Simulation summary

- Ca3PBrI2 (Pm, monoclinic): r²SCAN (remark: without LO-TO splitting) top optical phonon 288 cm⁻¹
- NbTi3N4 (Pmmm, orthorhombic): PBEsol (remark: without LO-TO splitting) top optical phonon 607 cm⁻¹
- Mo2Mn3Si (R-3m): r²SCAN (remark: without LO-TO splitting) top optical phonon 525 cm⁻¹
- Sr3Ga2SnSi (Imm2, orthorhombic), +2.25% shear deformation between [001] and [100]: PBEsol (remark: without LO-TO splitting) top optical phonon 275 cm⁻¹
- Mg3RhGa2 (Immm), +1% uniaxial strain along [100]: PBEsol (remark: without LO-TO splitting) top optical phonon 299 cm⁻¹
- FeNiF6 (R-3, rhombohedral): PBEsol (remark: without LO-TO splitting) top optical phonon 507 cm⁻¹
- MnRh2Al3 (P4/mmm, tetragonal), under biaxial strain of +3% in the (110) plane, other dimensions fixed: MACE-MPA-0 (machine-learned potential) (remark: without LO-TO splitting) top optical phonon 312 cm⁻¹
- CaZn2WAs4 (I-42m): r²SCAN (remark: without LO-TO splitting) top optical phonon 270 cm⁻¹
- MgGeO3 (P2_1/m, monoclinic): LDA (remark: without LO-TO splitting) top optical phonon 868 cm⁻¹ [measured: MgGeO3 (R-3): highest zone-centre phonon = 722 cm⁻¹ (powder, Raman and infrared spectroscopy)]
- MgZnO2 (P4/mmm): PBEsol (remark: without LO-TO splitting) top optical phonon 497 cm⁻¹
- Sn2Ge2SSe3 (Pm, monoclinic): r2SCAN+rVV10 (remark: without LO-TO splitting) top optical phonon 258 cm⁻¹
- PbGe7 (R3, rhombohedral): PET-OMat-S (machine-learned potential) (remark: without LO-TO splitting) top optical phonon 241 cm⁻¹
- HfSn4S6Se4 (P3m1), -1.5% biaxial strain in the (0001) plane: PET-OMat-S+D3(BJ) (machine-learned potential) (remark: without LO-TO splitting) top optical phonon 356 cm⁻¹
- V3W5 (Im-3m, cubic), biaxially strained by -0.75% in the (110) plane: r²SCAN (remark: without LO-TO splitting) top optical phonon 311 cm⁻¹
- Pd5Ga (P-62m, hexagonal): PET-MAD-S 1.6 (machine-learned potential) (remark: without LO-TO splitting) top optical phonon 216 cm⁻¹
- Bi3InO (Pm-3m, cubic): MACE-MPA-0 (machine-learned potential) (remark: without LO-TO splitting) top optical phonon 108 cm⁻¹